Computed values

r2SCAN meta-GGA run on orthorhombic barium titanium oxide (C2221, No. 20), substitutional Hf on the Ba site (Hf_{Ba}) (site 1 of 2), 1 in every 6 substituted finished: energy of substitution = 2.3 eV
HSE06 hybrid DFT run on monoclinic PbZrSr2O6 (P21/c, No. 14), substitutional Ta on the Zr site (Ta_{Zr}), 1 in every 4 substituted finished: energy of substitution = 1.4 eV
r2SCAN+SOC run on trigonal Sn2Zn2SrBa (P-3m1, No. 164), (11-20) surface plane, 6.9 Å slab finished: calculated VBM–CBM gap = 0.0 eV
r2SCAN meta-GGA run on ThCr2Si2-type Co2LaSi2 (I4/mmm, No. 139), substitutional Ni on the Co site (Ni_{Co}), 1 in every 10 substituted finished: lattice parameter along the a axis = 4.046 Å, cell parameter along the c axis = 9.909 Å, mean dopant-site bond length (CN = 4) = 2.315 Å, volumetric strain based on volume per atom = 1.378 %
TM run on VInO3 (R3c) finished: DOS within ~0.4 eV of EF = 0.279 states/eV per atom, spin polarisation of the electronic states near the Fermi level = 98.33 %, largest atomic spin magnetic moment = 1.814 μ_B
HISS run on rhombohedral LaCsSTe (R3m, No. 160), (11-20) surface plane, 11.2 Å slab finished: E_vac − E_VBM = 4.6 eV
DFT (PBEsol) run on rhombohedral Y8Ge3TeSe4 (R-3m, No. 166), substitutional I on the Se site (I_{Se}) (site 1 of 2), 1 in every 8 substituted finished: DOS within ~0.4 eV of EF = 0.293 states/eV per atom
HSE06 hybrid DFT run on tetragonal ZnCr4V5 (P4/mmm, No. 123), (101) surface plane, 8.6 Å slab (remark: doubtful: it includes the strain energy of another functional's geometry) finished: surface formation energy = 3.0 J m⁻²
r2SCAN meta-GGA run on monoclinic lutetium vanadate (C2/c, No. 15), substitutional Sn on the Lu site (Sn_{Lu}), 1 in every 4 substituted finished: lattice parameter along the a axis = 7.031 Å, unit-cell edge length b = 10.97 Å, cell parameter along the c axis = 4.970 Å, mean dopant-site bond length (CN = 8) = 2.277 Å, volumetric strain based on volume per atom = -1.100 %
HSE06 hybrid DFT run on orthorhombic Sn2PbBaO6 (Pmm2, No. 25), neutral O monovacancy (V_{O}) (site 4 of 4), 40 atoms/cell (remark: doubtful) finished: calculated largest Eg near the Fermi energy = 1.412 eV
r2SCAN meta-GGA run on tetragonal ScY2Mg (P4mm, No. 99), (110) surface plane, 9.9 Å slab finished: DOS within ~0.2 eV of EF = 1.559 states/eV per atom
DFT-LDA run on SrMg2PtIn (I4mm) finished: DOS within ~0.2 eV of EF = 0.531 states/eV per atom
HSE06 hybrid DFT run on SrTe (P63/mmc), (10-10) surface, 11.9 Å film finished: calculated min. direct gap = 2.615 eV; vs lab value: bulk SrTe (Fm-3m): smallest direct gap 3.6 eV (optical spectroscopy)
r2SCAN meta-GGA run on tetragonal Ag3ZrSc4 (P4/mmm, No. 123), neutral Ag monovacancy (V_{Ag}) (14-fold site), 32 atoms/cell finished: DOS within ~0.4 eV of EF = 1.029 states/eV per atom
HSE06 hybrid DFT run on mitrofanovite Pt3Te4, substitutional Ag on the Pt site (Ag_{Pt}) (next to 3 Pt and 3 Te), 1 in every 12 substituted (remark: doubtful: it includes the strain energy of another functional's geometry) finished: energy of substitution = 1.5 eV
r2SCAN+SOC run on tetragonal Pd2RhV2 (I4/mmm, No. 139), (110) surface plane, 3.8 Å slab (remark: doubtful: it includes the strain energy of another functional's geometry) finished: surface formation energy = 2.3 J m⁻²
r2SCAN meta-GGA run on monoclinic Ti5NbC6 (P2/m, No. 10), neutral C monovacancy (V_{C}) (site 1 of 4), 24 atoms/cell finished: DOS within ~0.4 eV of EF = 0.263 states/eV per atom
HSE06 hybrid DFT run on CaLaZn (I4mm), (110) surface, 10.2 Å film (remark: doubtful: it includes the strain energy of another functional's geometry) finished: surface formation energy = 0.7 J m⁻²
r2SCAN meta-GGA run on tetragonal Cr2MoNbC2 (P4mm, No. 99), (110) surface plane, 4.3 Å slab finished: mean nearest-neighbour distance = 2.022 Å, height difference between the highest and lowest nuclei in the film = 2.495 Å, minimum interatomic distance = 1.963 Å
HSE06+D3(BJ) run on trigonal Nb2CSTe (P3m1, No. 156) (remark: doubtful: it includes the strain energy of another functional's geometry) finished: formation enthalpy = -0.9 eV atom⁻¹
GFN1-xTB (tight binding) run on triclinic Cu6Ir (P-1, No. 2) finished: mean atomic volume = 14 Å³ per atom
DFT (PBEsol) run on tetragonal Al2GeSe (I-42d, No. 122) finished: elastic stiffness c13 = 45.66 GPa, elastic stiffness c33 = 91.41 GPa, elastic stiffness c44 = 38.90 GPa, Poisson's ratio νH in the Hill approximation = 0.284, polycrystalline longitudinal sound velocity = 5.303 km/s, vt (polycrystal) = 2.912 km/s
vdW-DF run on orthorhombic SnNb6GeC2 (Amm2, No. 38) (remark: doubtful: it includes the strain energy of another functional's geometry) finished: formation enthalpy = -0.4 eV atom⁻¹
r2SCAN meta-GGA run on SnSi5N8 (Pm), In substituting for Si (site 5 of 5), 1 in 10 finished: lattice parameter along the a axis = 7.860 Å, unit-cell edge length b = 3.026 Å, cell parameter along the c axis = 7.948 Å, mean dopant-site bond length (CN = 4) = 2.064 Å, volumetric strain based on volume per atom = 4.998 %